Simulation summary

Sc4ZrCu5 (P4/mmm), (110) surface, 9.0 Å film by DFT-HSE06 -> calculated energy band gap 0.00 eV
Nb₈In(100) slab (I4/mmm), 9.8 Å thick film by DFT-PBEsol -> calculated energy band gap 0.00 eV
Nowotny–Juza LiZnAs(110) slab, 12.5 Å thick film by r2SCAN+D3(BJ) -> calculated energy band gap 1.34 eV; vs measured: bulk LiZnAs (F-43m): band gap = 1.51 eV (300 K, optical absorption edge)
V₃PtN(100) slab (C2/m), 4.4 Å thick film by DFT-HSE06 -> calculated energy band gap 0.00 eV
CoCuO₃(112̄0) slab (R3̄), 9.7 Å thick film by DFT-HSE06 (remark: doubtful) -> calculated energy band gap 0.77 eV
ordered MoSe₀.₅Te₁.₅ (C2/m), freestanding sheet, 1-layer by r2SCAN+rVV10 -> calculated energy band gap 1.24 eV
K₂HgSnSe₄ (I4̄2m) by DFT-HSE06 -> calculated energy band gap 2.43 eV; vs measured: K2HgSnSe4 (tetragonal): band gap = 2.01 eV
TlCrOsO₆(112̄0) slab (P312), 7.6 Å thick film by HISS -> calculated energy band gap 0.88 eV
ordered Cd₀.₅Zn₀.₅S(010) slab (Pmc2₁), 20.6 Å thick film by DFT-HSE06 -> calculated energy band gap 2.70 eV
In₃Ga₂As₄Sb(112̄0) slab (R3m), 8.5 Å thick film by DFT-HSE06 -> calculated energy band gap 1.52 eV
α-spodumene (LiAlSi₂O₆) by DFT-r2SCAN -> calculated energy band gap 6.46 eV
LaCuNiGe₂(100) slab (I4̄m2), 8.3 Å thick film by WC -> calculated energy band gap 0.00 eV